Formula & Symmetry & Case & Theory & Result & experimental value \\
\hline
tetragonal AsCuHg & #129 & at p = 3 GPa & DFT-PBE & lattice constant a 3.892 angstrom; lattice constant c 7.254 angstrom; density 10.25 g/cm³; average nearest-neighbor distance ⟨d$_{NN}$⟩ 2.491 angstrom; shortest Hg nearest-neighbour distance 2.752 angstrom; first-shell Hg bond distance (max.) 2.860 angstrom & - \\
trigonal Bi$_{2}$Pt & #157 & (0001) in-plane biaxial strain of +2.4% & DFT-PBE & lattice constant a 6.850 angstrom; lattice constant c 6.133 angstrom; density 12.26 g/cm³; average nearest-neighbor distance ⟨d$_{NN}$⟩ 2.817 angstrom; shortest Bi nearest-neighbour distance 2.764 angstrom; first-shell Bi bond distance (max.) 2.873 angstrom & unstrained Bi2Pt (pyrite, Pa-3): density = 13.526 g/cm³ (298 K); unstrained Bi2Pt (trigonal layered, P31m): a = 6.571, c = 6.159 Å (single crystal) \\
wurtzite MgTe & - & - & DFT-PBE & lattice constant a 4.607 angstrom; lattice constant c 7.499 angstrom; density 3.660 g/cm³; average nearest-neighbor distance ⟨d$_{NN}$⟩ 2.817 angstrom; shortest Mg nearest-neighbour distance 2.817 angstrom; first-shell Mg bond distance (max.) 2.822 angstrom & a = 4.53, c = 7.36 Å (wurtzite (B4)), density = 3.85 g/cm³ (wurtzite) \\
hexagonal GaNi$_{12}$Sn$_{11}$Zr$_{2}$ & #187 & - & DFT-PBE & lattice constant a 5.360 angstrom; lattice constant c 17.08 angstrom & - \\
In4As3P & P-43m & - & DFT-PBE & lattice constant a 6.133 angstrom; density 5.148 g/cm³; average nearest-neighbor distance ⟨d$_{NN}$⟩ 2.633 angstrom; shortest As nearest-neighbour distance 2.671 angstrom; first-shell As bond distance (max.) 2.671 angstrom & - \\
HgIn & R-3m & -1.5% biaxial strain in the (0001) plane & DFT-PBE & lattice constant a 3.627 angstrom; lattice constant c 14.21 angstrom; density 9.707 g/cm³; average nearest-neighbor distance ⟨d$_{NN}$⟩ 3.161 angstrom; shortest In nearest-neighbour distance 3.161 angstrom; first-shell In bond distance (max.) 3.161 angstrom & unstrained HgIn (R-3m): a = 3.592, c = 13.072 Å (diffraction) \\
tetragonal Ag$_{3}$In$_{4}$ & #139 & (001) in-plane biaxial strain of +1.5% & DFT (LDA) & lattice constant a 3.125 angstrom; lattice constant c 28.84 angstrom; density 9.231 g/cm³; average nearest-neighbor distance ⟨d$_{NN}$⟩ 2.955 angstrom; shortest Ag nearest-neighbour distance 2.944 angstrom; first-shell Ag bond distance (max.) 3.125 angstrom & - \\
hexagonal Fe$_{3}$GeZr$_{2}$ & #194 & (0001) in-plane biaxial strain of -2.4% & DFT (LDA) & lattice constant a 4.795 angstrom; lattice constant c 8.072 angstrom; density 8.732 g/cm³; average nearest-neighbor distance ⟨d$_{NN}$⟩ 2.509 angstrom; shortest Ge nearest-neighbour distance 2.473 angstrom; first-shell Ge bond distance (max.) 2.473 angstrom & unstrained Fe3GeZr2 (MgZn2 type, P63/mmc): a = 5.02, c = 8.169 Å \\